DFT results

Cu1 Sb1 Te1 [C2/m] was studied in r²SCAN+rVV10, where its E_exfol equals 21.3 meV Å⁻² and its exfoliation energy without dispersion correction equals 6.65 meV Å⁻².
Within r²SCAN+rVV10, half-Heusler LiMgBi is found to have an equilibrium crystal shape (ECS) elongation of 1, a particle flatness (Wulff model) of 1, an average surface energy of the equilibrium crystal shape of 0.576 J/m², an energy of formation of a 5 nm nanocrystal of -0.411 eV per atom and a Wulff shape sphericity Ψ of 0.93.
As1 Ba1 Cd1 F1 [P4/nmm] was studied in r²SCAN+rVV10, where its mean atomic volume equals 23.0 Å³/atom.
In experiments on CdUO4 (Cmmm), the volume is 14.09 Å³/atom (diffraction). Within DFT (r2SCAN), cadmium uranate [Cmmm] is found to have a mean atomic volume of 14.2 Å³/atom.
Within DFT (r2SCAN), La1 Ni2 Rh3 [P6/mmm] is found to have an E_ads(H) from r2SCAN of -0.81 eV, a CO adsorption energy (r2SCAN) of -2.726 eV and a r²SCAN adsorption energy difference ΔE_H − ΔE_CO of 1.91 eV.
The (111) surface of IrO2 [Pa-3] (slab: large) was studied in DFT (r2SCAN), where its E_ads(Cl) from r2SCAN equals -0.36 eV.
barium phosphide(001) [I-42d] was studied in DFT (r2SCAN), where its E_vac − E_VBM equals 2.72 eV.
Within r²SCAN+rVV10, CuZn2GaS4 [I-42m] is found to have a formation energy of -0.84 eV per atom.
Within DFT (r2SCAN), K3 Np1 O6 [P2_1/c] is found to have a D_calc of 4.11 g/cm^3, a ΔE vs. competing phases of 121 meV/atom and a cohesion energy of 4.46 eV per atom.
Al3 Mo1 Ru4 [I4/mmm] was studied in DFT (r2SCAN), where its CO adsorption energy (r2SCAN) equals -2.378 eV.
Eu2 Si1 [Pnma] was studied in DFT (r2SCAN), where its D_calc equals 6.35 g/cm^3, its ΔE vs. competing phases equals -5 meV/atom, its cohesion energy equals 3.59 eV per atom and its density of states at the Fermi level equals 0.32 per eV per atom.
Ga1 Nb1 O3 [C2/m] was studied in DFT (r2SCAN), where its formation energy equals -2.21 eV per atom.
Measurements on RbSmGeSe4 (P212121) find a band gap of 2.2 eV. RbSmGeSe4 [P212121] was studied in G0W0@r²SCAN (remark: 4f levels left out), where its bandgap calculated with G0W0 equals 3.16 eV.
Within r²SCAN+rVV10, AlSe [R3m] is found to have a rigidity modulus of 19 GPa and a Young's modulus of 47 GPa.
LiGdTe2 [P3m1] was studied in hybrid DFT (HSE06), where its computed E_g equals 1.79 eV.
Ca2TiO4 [Pbam] was studied in hybrid DFT (HSE06), where its computed E_g equals 4.33 eV.
Within DFT (r2SCAN), defect chalcopyrite cadmium gallium selenide is found to have a formation energy of the most stable exchange antisite pair of 0.58 eV.
Within DFT (r2SCAN), Cu6 Ge1(01-15) [R-3m] is found to have a specific surface energy of 1.50 J/m².
Ca8 O40 Sn1 Ti15 [Cm] was studied in r²SCANh, where its mean atomic volume equals 12.8 Å³/atom.
Mg1 Pd14 Sb1 [P4/mmm] was studied in DFT (r2SCAN), where its D_calc equals 11.11 g/cm^3, its ΔE vs. competing phases equals 13 meV/atom, its cohesion energy equals 4.08 eV per atom and its density of states at the Fermi level equals 1.05 per eV per atom.
Within a fit to the RPA's screening (on r²SCAN's bands), Bi2 O6 Sr1 [P-31m] is found to have a screening parameter μ of 1.32 Å⁻¹.
Within r²SCAN+rVV10, ordered Hf0.5Zr0.5O2 [P2_1] is found to have a formation energy of -3.82 eV per atom.
ordered Rb0.5K1.5SeO3 [P-3] was studied in r²SCAN+rVV10, where its rigidity modulus equals 12 GPa and its Young's modulus equals 33 GPa.
NaAlTe2 [I-42d] (against: water) was studied in G0W0@r²SCAN, where its bandgap calculated with G0W0 equals 3.77 eV.
Al3 Si4 Th2 [Cmce] was studied in DFT (r2SCAN), where its formation energy equals -0.37 eV per atom.
Ca5 N6 Ti2(11-2) [C2/c] was studied in DFT (r2SCAN), where its specific surface energy equals 1.09 J/m².
Within DFT (r2SCAN), Au1 Ni4 Sc1(100) [F-43m] is found to have a vacuum work function of 4.79 eV.
Ca1 La1 Ni2 Si2(10-12) [P-3m1] was studied in DFT (r2SCAN), where its adsorption energy of the undissociated NH3 molecule with the r²SCAN meta-GGA equals -0.80 eV.
Ag1 Rb1 S3 Zr1 [Cmc2_1] was studied in the study of doping limits (r²SCAN, against HSE06's band edges), where its n-type doping limit below the CBM equals 0.84 eV.
Cd2 Se1 Te2 Zn1 [Cmc2_1] was studied in r²SCAN+rVV10, where its D_calc equals 5.74 g/cm^3, its ΔE vs. competing phases equals 30 meV/atom and its cohesion energy equals 2.60 eV per atom.
Within r²SCAN+rVV10, N9 P1 S1(12-1) [P2_1/c] is found to have a specific surface energy of 0.12 J/m².
Al3 N1 O3(01-12) [R-3m] was studied in DFT (r2SCAN) (remark: may be polar), where its specific surface energy equals 1.98 J/m².